Calculated properties

r2SCAN run on PaLuAs₂ (#129) (remark: the magnetic order is undecided) finished: largest atomic moment = 0.36 μB, magnetisation = 0.00 T, size of the spin polarisation at Fermi level = 0.0 %, lead of parallel spins over the best other order = -2 meV per magnetic atom
HSE06 run on TcSnBa₂O₆ (#123) finished: calculated least direct gap = 2.38 eV, density = 7.22 g/cm³
r2SCAN run on VTi₃C₂N₂ (#139) finished: magnetic moment = 0.0 μB per atom
PBE run on Sc₂GdO₄ (#63) finished: magnetic moment = 0.0 μB per atom
r2SCAN run on CoLuH₄ (#63) finished: largest atomic moment = 1.28 μB, magnetisation = 0.00 T, lead of parallel spins over the best other order = -116 meV per magnetic atom
r2SCAN run on Cd₃LiCsO₄ (#6) finished: volume = 16 Å³ per atom
r2SCAN+rVV10 run on calcium manganese oxide (#148) finished: formation energy = -2.6 eV per atom; vs measured: CaMnO3 (Pnma): formation enthalpy -1238 kJ/mol (powder)
r2SCAN+rVV10 run on CuKSe (#14) finished: magnetic moment = 0.0 μB per atom
r2SCAN run on Mn₂SrSiP (#123) finished: volume = 19 Å³ per atom
r2SCAN+U run on alpha-manganese(IV) oxide finished: gain of a non-collinear order over the lowest collinear one = 0.0 meV per magnetic atom, gain of a non-collinear order with the crystal held = 0.0 meV per magnetic atom, gain of a non-coplanar order over the lowest flat or collinear one = 0.0 meV per magnetic atom, gain of the lowest order found, collinear or not, over the try's own = 0.0 meV per magnetic atom, net moment per magnetic atom with spins free to turn = 0.00 μB, magnetisation with spins free to turn = 0.00 T
r2SCAN+rVV10 run on Sn₂Ag₂Te₃ (#166) finished: magnetic moment = 0.0 μB per atom
r2SCAN run on SnEuSr₂S₄ (#123) finished: density = 4.50 g/cm³, energy above competing phases = 33 meV/atom, cohesive energy = 4.55 eV/atom
PBE run on yttrium orthoborate (#14) finished: density = 4.56 g/cm³, energy above competing phases = 108 meV/atom, cohesive energy = 6.97 eV/atom
r2SCAN0 run on aluminium orthophosphate (#82) finished: magnetic moment = 0.0 μB per atom
r2SCANh run on GaCuSi₂N₄ (#82) finished: magnetic moment = 0.0 μB per atom
HSE06 run on BaSiH₃ (#12) finished: energy above competing phases = 50 meV/atom